When trigonal MoS$_3$TaTe [#156] (+2% biaxial strain in the (0001) plane) is calculated with r2SCAN+D3(BJ), the volume per atom is 21 Å3/atom.
We ran PET-MAD-S 1.6 (machine-learned potential) on Mg2ZnO3 [I4/mmm] (+1.2% uniaxial strain along [110]) and found that its volume per atom is 9 Å3/atom.
We ran r2SCAN meta-GGA on triclinic ordered Sr$_{0.5}$Ca$_{0.5}$Sb$_2$ [#2] (-1% biaxial strain in the (001) plane) and found that its volume per atom is 31 Å3/atom.
When layered hexagonal MgMoN$_2$ (-3% biaxial strain in the (10-10) plane) is calculated with SevenNet-0 (machine-learned potential), the volume per atom is 10 Å3/atom. Measurements on unstrained MgMoN2 (P63/mmc) find a volume of 9.68 Å³/atom (298 K, diffraction).
When tetragonal ordered CaSnSb$_{0.5}$P$_{0.5}$ [#99] is calculated with optB88-vdW, the volume per atom is 30 Å3/atom.
When monoclinic CsI$_2$ [#12] is calculated with DFT-LDA, the volume per atom is 47 Å3/atom.
When HfPtS2Se2 [C2/m] is calculated with optB88-vdW, the volume per atom is 22 Å3/atom.
We ran MACE-MPA-0 (machine-learned potential) on orthorhombic BaS$_2$ [#71] and found that its volume per atom is 32 Å3/atom. In the lab, BaS2 (C2/c) shows a volume of 29.04 Å³/atom (diffraction).